Computed values

* Cs₄Bi₅Se₁₀ in C2/m: r2SCAN+rVV10 V/N 35 Å³/atom
* Mn₂SiN₃ in Cc: DFT (r2SCAN) mass per unit volume 4.65 g/cm^3, E_hull (compound itself excluded from the hull) 70 meV/atom, crystal binding energy relative to isolated atoms 5.07 eV per atom
* Ba₂FeMoO₆ in Cmcm: DFT (r2SCAN) ΔHf -2.6 eV per atom
* Rb₂Mn₃S₄ in C222: DFT (PBE) net magnetization 0.6 Bohr magnetons per atom
* TlHg2GaSe4 in I222: DFT (r2SCAN) mass per unit volume 6.99 g/cm^3, E_hull (compound itself excluded from the hull) 14 meV/atom, crystal binding energy relative to isolated atoms 2.46 eV per atom
* YPdSb in P63mc: DFT (PBE) ΔHf -1.1 eV per atom
* CsTl₂AlF₆ in I4/mmm: DFT (r2SCAN) ΔHf -2.9 eV per atom
* FeCrBr4 in Pc: r2SCAN+U+rVV10 maximum local magnetic moment 3.61 Bohr magnetons, spontaneous magnetization 0.00 T, ferromagnetic stabilization energy relative to the lowest competing magnetic order -6.2 meV per magnetic atom
* CoAsO4 in P3121: r2SCAN+U mass per unit volume 3.81 g/cm^3, E_hull (compound itself excluded from the hull) 102 meV/atom
* HgPd(CN)₂ in Imm2: r2SCAN+rVV10 mass per unit volume 5.92 g/cm^3, E_hull (compound itself excluded from the hull) 586 meV/atom, crystal binding energy relative to isolated atoms 4.55 eV per atom
* La2BiH3 in C2/m: hybrid DFT (HSE06) calculated direct gap Eg^dir 1.08 eV, mass per unit volume 7.08 g/cm^3, E_hull (compound itself excluded from the hull) 10 meV/atom
* chalcopyrite AgInSe₂: HSE06+D3 net magnetization 0.0 Bohr magnetons per atom
* UAu2Bi2 in P63/mmc: DFT (r2SCAN) net magnetization 0.0 Bohr magnetons per atom
* CoNiAs in F4̄3m: DFT (r2SCAN) V/N 13 Å³/atom
* MnSnO₄ in Pnc2: r2SCAN+rVV10 net magnetization 0.0 Bohr magnetons per atom
* Cu2O in Pn-3m: DFT (PBE) net magnetization 0.0 Bohr magnetons per atom
* LiCuO in I4/mmm: DD-r2SCANH with spin-orbit coupling lowest direct band-to-band transition energy minus band gap in DD-r2SCANH 0.67 eV
* CoMnF₆ in C2/c: a study of an altermagnet's splitting in HSE06 (with r2SCAN+U's k-mesh correction) mean altermagnetic spin-splitting energy calculated with the HSE06 hybrid functional 0.152 eV
* NaAg₃O₄ in C2/m: DFT (r2SCAN) V/N 14 Å³/atom
* Pr₂Mn₂O₇ in Fd3̄m: r2SCAN+U V/N 12 Å³/atom
* GdCoO3 in Pnma: DFT (r2SCAN) K0 197 GPa
* HfGa₃ in Pm3̄m: DFT (PBE) ΔHf -0.3 eV per atom; vs experimental value: HfGa3 (I4/mmm): formation enthalpy = -169.6 kJ/mol (298 K, direct synthesis calorimetry)
* hilgardite-type Pb₂B₅O₉I: DFT (r2SCAN) calculated band-gap energy 3.6 eV
* NaAlSi in F-43m: DFT (r2SCAN) net magnetization 0.0 Bohr magnetons per atom
* Sc₂InCl₂F₅ in P4/mmm: r2SCAN+rVV10 V/N 20 Å³/atom
* LiSrSb in F4̄3m: DFT (r2SCAN) net magnetization 0.0 Bohr magnetons per atom
* CsAcMo₂O₈ in P3̄m1: hybrid DFT (HSE06) ΔHf -2.4 eV per atom
* PbZrO4 in P2/c: DFT (r2SCAN) K0 150 GPa
* BaSiO3 in R-3m: DFT (PBE) V/N 12 Å³/atom
* SnIrO₄ in I4₁md: DFT (r2SCAN) V/N 11 Å³/atom
* CuGeO₃ in P4/m: DFT (r2SCAN) maximum local magnetic moment 0.68 Bohr magnetons, spontaneous magnetization 0.00 T, ferromagnetic stabilization energy relative to the lowest competing magnetic order -35 meV per magnetic atom
* CuMnBr₄ in P2/m: r2SCAN+U mass per unit volume 4.55 g/cm^3, E_hull (compound itself excluded from the hull) 58 meV/atom, DOS at EF 0.36 per eV per atom